Mg2Zn2SiGeO8 (Imm2) by SevenNet-0 (machine-learned potential) -> average volume per atom 10 Å³ per atom
Th2Ag (No. 140) by PET-MAD-S 1.6 (machine-learned potential) -> average volume per atom 28 Å³ per atom; vs experimental value: volume = 28.06 Å³/atom (diffraction)
CoNiPt6Si8 (No. 8) by PET-OMat-S (machine-learned potential) -> average volume per atom 14 Å³ per atom
rock-salt MgSe (No. 225) by DFT (PBE) -> average volume per atom 21 Å³ per atom
HfSO5 (Pnma) by DFT (PBE) -> average volume per atom 16 Å³ per atom
3C-SiC (No. 216) by DFT (PBE) -> average volume per atom 10 Å³ per atom; vs experimental value: volume = 10.35 Å³/atom (diffraction)
CoNi3B2 (No. 42) by PET-OMat-S (machine-learned potential) -> average volume per atom 9 Å³ per atom
In4AlGaAs6 (No. 8) by DFT-LDA -> average volume per atom 26 Å³ per atom
rock-salt AgBr by PBE+D3(BJ) -> average volume per atom 24 Å³ per atom; vs experimental value: volume = 24.07 Å³/atom (diffraction)
TlGaSeS (No. 69) by DFT (PBEsol) -> average volume per atom 24 Å³ per atom
PdCu5 (C2/m) by MEAM (force field) -> average volume per atom 12 Å³ per atom
MgZnO2 (P4/mmm) by MACE-MPA-0 (machine-learned potential) -> average volume per atom 10 Å³ per atom
Hf2ZrSe3Te3 (No. 8) by PBE+D3(BJ) -> average volume per atom 27 Å³ per atom
ZB InAs by DFT (PBE) -> average volume per atom 30 Å³ per atom; vs experimental value: volume = 27.79 Å³/atom (diffraction)
HfZrCu (No. 107) by DFT (PBEsol) -> average volume per atom 18 Å³ per atom
W2MoReS8 (No. 6) by r2SCAN+D3(BJ) -> average volume per atom 18 Å³ per atom
La2YH6F3 (No. 166) by SevenNet-l3i5 (machine-learned potential) -> average volume per atom 16 Å³ per atom
ordered PtGe0.5Si0.5 (No. 11) by DFT (PBE) -> average volume per atom 16 Å³ per atom
GaSb (No. 119) by PET-MAD-S 1.6 (machine-learned potential) -> average volume per atom 23 Å³ per atom
Cd3Hg3Be5ZnS12 (No. 157) by DFT (r2SCAN) -> average volume per atom 20 Å³ per atom
zinc-blende BP (F-43m) by r2SCAN+rVV10 -> average volume per atom 12 Å³ per atom; vs experimental value: volume = 11.77 Å³/atom (diffraction)
GeSi2N4 (No. 11) by PET-OMAD-S (machine-learned potential) -> average volume per atom 11 Å³ per atom
ordered Al0.25In1.75O3 (No. 1) by MACE-MPA-0+D3(BJ) (machine-learned potential) -> average volume per atom 12 Å³ per atom
RbKSn8P6O24 (No. 146) by DFT (PBEsol) -> average volume per atom 16 Å³ per atom
Fe2PtPd (No. 123) by PET-OMat-S (machine-learned potential) -> average volume per atom 14 Å³ per atom
Nb2O5 (No. 59) by DFT (PBEsol) -> average volume per atom 14 Å³ per atom; vs experimental value: Nb2O5 (C2/c): volume = 11.91 Å³/atom (diffraction)
Y2Hf2Zr3Ti (Fmm2) by DFT (PBE) -> average volume per atom 24 Å³ per atom
marshite (CuI) by DFT (PBE) -> average volume per atom 29 Å³ per atom; vs experimental value: volume = 29.08 Å³/atom (diffraction)
WMoSi4 (Imma) by DFT (PBEsol) -> average volume per atom 13 Å³ per atom
Ni2MnGa (No. 139) by SevenNet-l3i5 (machine-learned potential) -> average volume per atom 12 Å³ per atom
Na3HF2 (No. 12) by SevenNet-l3i5 (machine-learned potential) -> average volume per atom 13 Å³ per atom
HfTiAg (No. 107) by DFT (PBEsol) -> average volume per atom 18 Å³ per atom